{"formula": "rocksalt hafnium(III) nitride", "case": "+1% (111) biaxial strain", "xc": "r2SCAN", "density of states within about 0.2 eV of the Fermi energy [states/eV per atom]": 0.297, "mean carrier speed at the Fermi energy [10⁵ m/s]": 11.00, "ħω_p (directional average) [eV]": 9.190, "in-plane Drude plasma frequency [eV]": 9.211, "Drude plasma energy ħω_p along the c axis [eV]": 9.147, "direction-averaged ρλ [10⁻¹⁶ Ω m²]": 6.746, "lab value": "HfN (Fm-3m): plasma energy = 8.01 eV (film, 295 K, Drude-Lorentz fit to published optical spectra), plasma energy = 8.09 eV (film, 295 K, Drude-Lorentz fit to published optical spectra)"}
{"formula": "monoclinic Sn2TiSe4Te2", "sg": "C2/m", "case": "1.5 GPa", "xc": "HSE06+D3(BJ)", "theoretical band gap [eV]": 0.0}
{"formula": "rhombohedral Sn3NO4F3", "sg": "R3", "case": "2.5 GPa", "xc": "r2SCAN", "minimum optical phonon frequency ω_min at the Γ point (imaginary modes negative) [cm^-1]": 50.89}
{"formula": "trigonal Ba2AlAu", "sg": "P3m1", "case": "constrained to the Ba2MgAu lattice", "xc": "PBEsol", "density of states within about 0.2 eV of the Fermi energy [states/eV per atom]": 1.198, "mean carrier speed at the Fermi energy [10⁵ m/s]": 2.426, "ħω_p (directional average) [eV]": 2.462, "in-plane Drude plasma frequency [eV]": 2.671, "Drude plasma energy ħω_p along the c axis [eV]": 1.980, "direction-averaged ρλ [10⁻¹⁶ Ω m²]": 23.04}
{"formula": "rhombohedral CdZn4O5", "sg": "R3m", "case": "+1% (0001) biaxial strain", "xc": "HSE06", "theoretical minimum direct energy gap [eV]": 1.765, "strain energy per atom [meV atom⁻¹]": 1.715, "average in-plane stress (tensile positive) [GPa]": 2.128}
{"formula": "Fe2Co", "sg": "I4/mmm", "case": "at 16 GPa", "xc": "MACE-MPA-0 (machine-learned potential)", "average volume per atom [Å³/atom]": 11}
{"formula": "cubic Cu3AsS4", "sg": "P-43m", "xc": "PBEsol", "minimum optical phonon frequency ω_min at the Γ point (imaginary modes negative) [cm^-1]": 80.73}
{"formula": "tetragonal Sc2ZnGeN4", "sg": "I-4", "xc": "r2SCAN", "remark": "without LO-TO splitting", "highest-frequency Γ mode without LO–TO splitting [cm^-1]": 700}
{"formula": "cubic LuZr3N4", "sg": "Pm-3m", "xc": "r2SCAN", "average volume per atom [Å³/atom]": 12}
{"formula": "orthorhombic WAu3", "sg": "Pmmm", "xc": "EAM (force field)", "remark": "doubtful: it relaxed to a cell whose proportions differ from the given one's by over 8%", "minimum optical phonon frequency ω_min at the Γ point (imaginary modes negative) [cm^-1]": 38.67}
{"formula": "CaMg2Ag3", "sg": "P4/mmm", "xc": "r2SCAN", "remark": "without LO-TO splitting", "highest-frequency Γ mode without LO–TO splitting [cm^-1]": 227}
{"formula": "monoclinic Ba3SrZn2As2Sb2", "sg": "Pm", "xc": "MACE-MPA-0 (machine-learned potential)", "bulk modulus K [GPa]": 21}
{"formula": "tetragonal Zn3TeN4", "sg": "I-42m", "xc": "LDA", "hole eff. mass (directional harmonic avg.) [m_e]": 0.212}
{"formula": "tetragonal KSr2Ca3", "sg": "P4/mmm", "xc": "PBEsol", "longitudinal sound velocity v_l (polycrystalline) [km s⁻¹]": 3.226, "transverse elastic wave velocity in the polycrystal [km s⁻¹]": 1.796, "Θ_D (elastic) [K]": 163.7}
{"formula": "triclinic H2InI2Br3", "sg": "P1", "xc": "LDA", "remark": "doubtful: it includes the strain energy of another functional's geometry", "mixing enthalpy with respect to P1 H2InI5 and P1 H2InBr5 [meV atom⁻¹]": 16.82}
{"formula": "ZnS", "sg": "P63mc", "case": "+3% biaxial strain in the (0001) plane", "xc": "Stillinger-Weber (force field)", "average volume per atom [Å³/atom]": 20, "lab value": "unstrained ZnS (16-layer polytype, P63mc): volume = 19.78 Å³/atom (diffraction)"}
{"formula": "monoclinic In2Ge2ScGaTe6", "sg": "C2", "xc": "r2SCAN", "density of states within about 0.4 eV of the Fermi energy [states/eV per atom]": 0.291, "ω_max(Γ) of the simulation cell [cm^-1]": 194.8}
{"formula": "Y3Sc2GaN6", "sg": "P3m1", "xc": "PBEsol", "remark": "doubtful: the gap is so narrow that the bands may be inverted", "hole eff. mass (directional harmonic avg.) [m_e]": 0.557}
{"formula": "monoclinic Fr4SeS5", "sg": "Cm", "xc": "HSE06", "theoretical minimum direct energy gap [eV]": 2.292}
{"formula": "orthorhombic BaSrCd4In2Ga2", "sg": "Amm2", "xc": "PBEsol", "theoretical band gap [eV]": 0.0}
{"formula": "triclinic KAgZnSeS", "sg": "P-1", "xc": "r2SCAN", "low-frequency dielectric constant": 12}
{"formula": "monoclinic TaNb3BC3", "sg": "Cm", "xc": "PET-OMat-S (machine-learned potential)", "remark": "doubtful: the cell and its end members may not have kept one structure", "mixing enthalpy with respect to Cm TaNb3B4 and Cm TaNb3C4 [meV atom⁻¹]": 450.5}
{"formula": "hexagonal PtCu2", "sg": "P-62m", "xc": "MACE-MPA-0 (machine-learned potential)", "average volume per atom [Å³/atom]": 14}
{"formula": "MnNbAl", "sg": "P63/mmc", "case": "on the lattice of TiNbAl", "xc": "r2SCAN", "magnetic moment per atom [μB per atom]": 0.9}
{"formula": "KRhO2", "sg": "R-3m", "xc": "r2SCAN", "mass per unit volume [g cm⁻³]": 5.720, "⟨d_NN⟩ [angstrom]": 2.223, "unit cell dimension a [angstrom]": 3.200, "lattice parameter c [angstrom]": 17.09, "average of the 6 shortest interatomic distances from the K site [angstrom]": 2.636}
{"formula": "trigonal PbZnSnS3", "sg": "P3m1", "xc": "PBEsol", "minimum optical phonon frequency ω_min at the Γ point (imaginary modes negative) [cm^-1]": 41.83}
{"formula": "Rh2AgIn", "sg": "P4/mmm", "case": "on the lattice of Rh2ZnIn", "xc": "r2SCAN+SOC", "theoretical band gap [eV]": 0.0}
{"formula": "Heusler TaRu2Al", "xc": "r2SCAN", "E_form [eV atom⁻¹]": -0.8}
{"formula": "monoclinic calcium dioxide", "sg": "C2/c", "case": "ε_[010] = +2%, uniaxial", "xc": "LDA", "strain energy per atom [meV atom⁻¹]": 2.030, "σ_uniaxial (tensile > 0) [GPa]": 2.745}
{"formula": "NaGeP", "sg": "R3m", "xc": "LDA", "remark": "without LO-TO splitting", "highest-frequency Γ mode without LO–TO splitting [cm^-1]": 370}
{"formula": "rhombohedral Mg2Zn2Se3Te", "sg": "R3m", "xc": "mTASK", "hole eff. mass (directional harmonic avg.) [m_e]": 0.371}
{"formula": "trigonal CdZn3S3Se", "sg": "P3m1", "xc": "r2SCAN", "remark": "without LO-TO splitting", "highest-frequency Γ mode without LO–TO splitting [cm^-1]": 338}